O substituting for N in GaAlNP (P-4m2) (1 in 8) was studied in r2SCAN, where its cell parameter a equals 3.526 Å, its lattice parameter c equals 9.774 Å, its average nearest-neighbor distance at the 4-coordinate dopant site equals 2.094 Å and its relative change in volume per atom equals 0.444 %.
Cu1 In1 Nb1 Rh1 (F-43m, no. 216) was studied in r2SCAN, where its cell parameter a equals 6.321 Å, its crystal density equals 9.841 g cm⁻³, its ⟨d<sub>NN</sub>⟩ equals 2.737 Å and its minimum nearest-neighbour distance equals 2.737 Å.
Fe3 Ni1 (P2/m, no. 10) was studied in r2SCAN, where its cell parameter a equals 2.464 Å, its unit cell dimension b equals 4.022 Å, its lattice parameter c equals 4.719 Å and its lattice parameter β (conventional cell) equals 100.2 deg.
Within r2SCAN, a Li-on-Pd substitution (LiPd) in B1 Cu2 Pd6 (Fm-3m, no. 225) (1 in 24) is found to have a cell parameter a of 7.904 Å, an average distance from the impurity site to its closest neighbour of 2.192 Å and a relative change in volume per atom of -0.478 %.
Ba1 Fe1 O3 (Pm-3m, no. 221) was studied in PBEsol, where its cell parameter a equals 3.884 Å. Measurements on it find a = 3.97 Å (cubic perovskite, powder).
An In-on-Ge substitution (InGe) (site 4 of 5) in Ge5 Sn1 Te6 (Cm, no. 8) (1 in 15) was studied in r2SCAN, where its cell parameter a equals 7.860 Å, its unit cell dimension b equals 4.248 Å, its lattice parameter c equals 20.96 Å, its average nearest-neighbor distance at the 6-coordinate dopant site equals 3.133 Å and its relative change in volume per atom equals 0.669 %.
Within r2SCAN, a Br-on-Te substitution (BrTe) in La3 Ru1 Te1 (C2/m, no. 12) (1 in 6) (remark: doubtful: the cells may differ in a second way, such as a distortion that only some of them made, so their differences needn't come from the stated change) is found to have a cell parameter a of 12.23 Å, a unit cell dimension b of 4.503 Å, a lattice parameter c of 11.78 Å, an average nearest-neighbor distance at the 9-coordinate dopant site of 3.575 Å and a relative change in volume per atom of 1.406 %.
Within HSE06, S1 Se1 Sn1 (I2<sub>1</sub>2<sub>1</sub>2<sub>1</sub>, no. 24) is found to have a cell parameter a of 6.049 Å, a unit cell dimension b of 6.271 Å and a lattice parameter c of 10.05 Å.
Within r2SCAN, an Al-on-Ni substitution (AlNi) in C2 Ni1 Ti4 (Cmcm, no. 63) (1 in 6) is found to have a cell parameter a of 3.093 Å, a unit cell dimension b of 10.31 Å, a lattice parameter c of 10.98 Å, an average nearest-neighbor distance at the 6-coordinate dopant site of 2.593 Å and a relative change in volume per atom of 1.167 %.
Within r2SCAN, Au2 Cu1 (I4/mmm, no. 139) is found to have a cell parameter a of 2.914 Å and a lattice parameter c of 10.99 Å.
Within r2SCAN, Mg5 O6 Zn1 (R32, no. 155) is found to have a cell parameter a of 6.023 Å and a lattice parameter c of 12.66 Å.
Within r2SCAN, N substituting for O (site 2 of 4) in CaTiGe2O7 (C2) (1 in 21) is found to have a cell parameter a of 6.886 Å, a unit cell dimension b of 8.496 Å, a lattice parameter c of 4.798 Å, an average distance from the impurity site to its closest neighbour of 1.801 Å and a relative change in volume per atom of 1.310 %.
In1 N4 P1 Zn2 (Pmn2<sub>1</sub>, no. 31) was studied in PBEsol, where its cell parameter a equals 6.375 Å, its unit cell dimension b equals 5.501 Å, its lattice parameter c equals 5.226 Å, its crystal density equals 6.027 g cm⁻³, its ⟨d<sub>NN</sub>⟩ equals 1.809 Å and its average bond length from P to its 4 closest atoms equals 1.664 Å.
A Pd-on-Ni substitution (PdNi) in Ni6 Sn1 Y12 (Im-3, no. 204) (1 in 12) was studied in r2SCAN, where its cell parameter a equals 9.751 Å, its average nearest-neighbor distance at the 7-coordinate dopant site equals 2.835 Å and its relative change in volume per atom equals 0.660 %.
Sr2RhNi3Sb4 (C222) was studied in r2SCAN (remark: doubtful: the k-mesh, or the interpolation on it, may be too coarse), where its cell parameter a equals 6.390 Å and its unit cell dimension b equals 6.447 Å.
Within r2SCAN, As1 La8 Si5 (I-4, no. 82) is found to have a cell parameter a of 9.326 Å and a lattice parameter c of 9.319 Å.